DFT results

ZnSn(BO3)2 (space group R-3)
functional: r2SCAN
volume: 10 Å³/atom

ZrCuSi2 (space group P4/nmm)
functional: PBE
volume: 16 Å³/atom

Ba<sub>2</sub>Ir (space group P4<sub>2</sub>/mnm, tetragonal)
functional: PBE
volume: 41 Å³/atom

BaLa<sub>4</sub>Y<sub>5</sub> (space group P-6m2, hexagonal)
functional: PBE
volume: 36 Å³/atom

BaLaF5 (space group R-3m)
functional: r2SCAN
volume: 16 Å³/atom

ScAlCO (space group R-3m)
functional: r2SCAN
volume: 12 Å³/atom
observed: volume 11.55 Å³/atom (293 K, diffraction)

Cl<sub>13</sub>Li<sub>4</sub>Pb<sub>2</sub>Rb (space group P1, triclinic)
functional: r2SCAN+rVV10
volume: 24 Å³/atom

CaHfZrPd2 (space group I4mm)
functional: r2SCAN
volume: 21 Å³/atom

ZnSbO2Cl (space group Cmcm)
functional: r2SCAN+rVV10
volume: 21 Å³/atom

As<sub>4</sub>Cs<sub>6</sub>LaO<sub>16</sub>Sc (space group P2/m, monoclinic)
functional: r2SCAN
volume: 19 Å³/atom

Bi<sub>2</sub>CaO<sub>6</sub>Th (space group P-1, triclinic)
functional: r2SCAN
volume: 17 Å³/atom

Se<sub>7</sub>Si<sub>3</sub>Te<sub>3</sub>Tl<sub>8</sub> (space group P1, triclinic)
functional: HSE06+D3
volume: 30 Å³/atom

Ca<sub>3</sub>Pd<sub>13</sub>Sb<sub>2</sub> (space group P4/mmm, tetragonal)
functional: r2SCAN
volume: 18 Å³/atom

As<sub>2</sub>Ba<sub>2</sub>Cd (space group Ibam, orthorhombic)
functional: r2SCAN
volume: 33 Å³/atom
observed: As2Ba2Cd (Cmc21): volume 32.18 Å³/atom (150 K, diffraction)

NaTaF<sub>6</sub> (sodium hexafluorotantalate) (space group R-3, rhombohedral)
functional: r2SCAN+rVV10
volume: 14 Å³/atom

Li<sub>2</sub>MoO<sub>4</sub> (lithium molybdate) (space group Pnma, orthorhombic)
functional: r2SCAN
volume: 13 Å³/atom
observed: Li2MoO4 (R-3): volume 13.49 Å³/atom (150 K, diffraction)

NiSbAs (space group Pca21)
functional: r2SCAN
volume: 18 Å³/atom

Ni<sub>5</sub>PRu<sub>3</sub>Th<sub>2</sub> (space group Amm2, orthorhombic)
functional: PBE
volume: 16 Å³/atom

Hf<sub>2</sub>PdS<sub>6</sub> (space group P-3m1, trigonal)
functional: r2SCAN+rVV10
volume: 21 Å³/atom

AlSe (aluminum monoselenide) (space group R3m, rhombohedral)
functional: r2SCAN+rVV10
volume: 25 Å³/atom

SmRhO3 (space group Pnma)
functional: r2SCAN
volume: 12 Å³/atom
observed: volume 11.81 Å³/atom (294 K, diffraction)

LaTiNb3 (space group P4/nmm), no spin
functional: PBE
volume: 21 Å³/atom

O<sub>6</sub>PbTiZn<sub>2</sub> (space group R3, rhombohedral)
functional: r2SCAN+rVV10
volume: 11 Å³/atom

4H-silicon carbide
functional: r2SCAN
volume: 10 Å³/atom
observed: SiC (24-layer polytype, R3m): volume 10.37 Å³/atom (diffraction)